Computed values

| crystal | space group | case | functional | remark | calculated minimum direct energy gap [eV] | observed |
|---|---|---|---|---|---|---|
| GeTi3O8 | No. 115 | - | GW (G0W0@PBEsol) | - | 4.064 | - |
| potassium indium pyrophosphate (KInP2O7) | No. 5 | - | HSE06@PBE | - | 5.850 | - |
| HfSn3Se8 | No. 164 | under biaxial strain of -1.2% in the (0001) plane | HSE06@PBE | - | 0.794 | - |
| TiWO5 | No. 31 | - | HSE06 | - | 3.196 | - |
| Na2TaNbO6 | P4/mmm | - | HSE06@PBE | - | 3.975 | - |
| MoSeTe | No. 186 | - | GW (G0W0@LDA) | doubtful | 1.381 | - |
| ordered Al0.75Ga0.25P | No. 8 | ε_[010] = +3.6%, uniaxial | HSE06@PBE | - | 2.164 | - |
| NaAsS2 | No. 166 | under an applied pressure of 4.5 GPa | PBE+D3(BJ) | - | 1.674 | NaAsS2 (P21/c) at ambient pressure: band gap 2.23 eV |
| Sr2BiNbO6 | No. 38 | - | AM05 | - | 3.454 | - |
| InGa3TeSe3 | No. 156 | (0001) in-plane biaxial strain of -2.4%, no out-of-plane cell relaxation | PBEsol+D3(BJ) | - | 0.740 | - |
| Ga7AlAs8 | Cm | - | HSE06@PBE | - | 0.975 | - |
| Sr3ZrTi2O9 | No. 123 | - | r²SCAN+rVV10 | - | 2.531 | - |
| SnSe | - | sheet, +2% biaxial strain in its plane | PBE | - | 1.181 | - |
| SnHfSi2O8 | No. 65 | constrained to the SnGeSi2O8 lattice | HSEsol | - | 5.131 | - |
| LiLaNb2O7 | No. 119 | - | PBEsol | - | 1.836 | - |
| ordered HfS1.2Se0.8 | No. 156 | - | HSE06@PBE | - | 1.900 | - |
| Cd6S2SeTe3 | No. 8 | (001) in-plane biaxial strain of +2%, no out-of-plane cell relaxation | LDA | - | 0.339 | - |
| AuAlTi2O6 | No. 25 | under an applied pressure of 15 GPa | LAK | - | 1.004 | - |
| GaAl2As3 | No. 119 | ε_[001] = +2%, uniaxial | GW (G0W0@PBE) | - | 2.123 | - |
| TiO2 | P3121 | - | HSEsol | - | 5.024 | TiO2 (anatase, I41/amd): smallest direct gap 3.5 eV |
| HgZn3S2Se2 | No. 38 | - | PBE0@PBE | - | 2.585 | - |
| MgS | P63mc | -1.2% biaxial strain in the (0001) plane | HSE06@PBE | - | 4.718 | - |
| scandium orthoaluminate (ScAlO3) | No. 12 | - | HSE06 | - | 6.436 | - |
| Li2ZrTeO6 | No. 146 | - | r²SCAN+D3(BJ)-ATM+SOC | - | 4.140 | - |